Simulation summary

| crystal | space group | theory | volume per atom [Å3/atom] | observed |
|---|---|---|---|---|
| WTe3O12 | P-1 | r2SCAN+rVV10 | 11.5 | - |
| Fe2AlB2 MAB phase | - | r²SCAN | 9.1 | volume = 9.28 Å³/atom (diffraction) |
| Fe2SiO4 | R3m | r²SCAN | 9.8 | Fe2SiO4 (Pnma): volume = 10.94 Å³/atom (153 K, diffraction) |
| SrCd3O4 | Cmmm | r2SCAN+rVV10 | 13.8 | - |